First-principles data

Rh2FeAl (P4/mmm)
functional: r2SCAN
volume: 13.2 Å³/atom

Mn2RhGe (P4/mmm)
functional: r2SCAN
largest atomic moment: 3.75 μB
magnetisation: 0.00 T
size of the spin polarisation at Fermi level: 0.00 %
lead of parallel spins over the best other order: -59 meV per magnetic atom

iron cobalt silicide Fe$_{3}$Co$_{3}$Si$_{2}$ (#160)
functional: r2SCAN
bulk modulus: 241 GPa

wadsleyite (magnesium orthosilicate) (#74)
functional: HSE06
theoretical band gap: 6.63 eV
measured: Mg2SiO4 (forsterite, Pnma): optical gap 7.5 eV (single crystal, onset of absorption, possibly excitonic, band gap may be higher, optical transmission)

potassium copper oxide K$_{2}$Cu$_{3}$O$_{4}$ (#12)
functional: r²SCANh
volume: 12.5 Å³/atom

barium lanthanum niobium oxide BaLaNbO$_{5}$ (#2)
functional: r2SCAN
volume: 14.9 Å³/atom

thallium lead iodide (#63)
functional: r²SCAN+rVV10
volume: 40.6 Å³/atom
measured: volume 40.81 Å³/atom (diffraction)

thallium nickel indium iodide TlNiInI$_{6}$ (#2)
functional: r²SCAN+U
largest atomic moment: 1.53 μB
magnetisation: 0.00 T
lead of parallel spins over the best other order: -1 meV per magnetic atom